tetragonal Cs₂SrF₄ [I4/mmm, No. 139], +0.5% (001) biaxial strain
functional: HISS+SOC
calculated smallest direct gap: 8.636 eV
energy relative to the unstrained cell: 0.256 meV/atom
mean in-plane stress, positive in tension: 0.337 GPa

rhombohedral Mg₂CdZnSe₄ [R3m, No. 160]
functional: DFT-HSE06
calculated smallest direct gap: 1.404 eV

triclinic MgZnSeS [P1, No. 1], biaxially strained by +2.4% in the (001) plane, cell otherwise fixed
functional: B3LYP
calculated smallest direct gap: 3.111 eV

skippenite (Bi₂Se₂Te), pressurized to 1.5 GPa
functional: HSE06+D3(BJ)
calculated smallest direct gap: 0.986 eV
expt.: Bi2Se2Te (alloy, R-3m) at ambient pressure: band gap = 0.25 eV (ARPES at 10-80 K)

triclinic RbCdSbBr₃Cl₃ [P1, No. 1], uniaxial strain ε = +0.8% along [100]
functional: r2SCAN0+SOC
calculated smallest direct gap: 4.546 eV

rhombohedral RbLi₂YCl₆ [R3̄, No. 148], [0001]–[11̄00] shear strain: +5.4%
functional: WC
calculated smallest direct gap: 5.309 eV

monoclinic Sc₄GeO₈ [C2/m, No. 12]
functional: DFT-HSE06
calculated smallest direct gap: 5.383 eV

kesterite Cu2ZnSnSe4 [I-4], at 4.5 GPa
functional: r2SCAN+rVV10
calculated smallest direct gap: 0.238 eV
expt.: Cu2ZnSnSe4 (I-4) at ambient pressure: band gap = 1.0 eV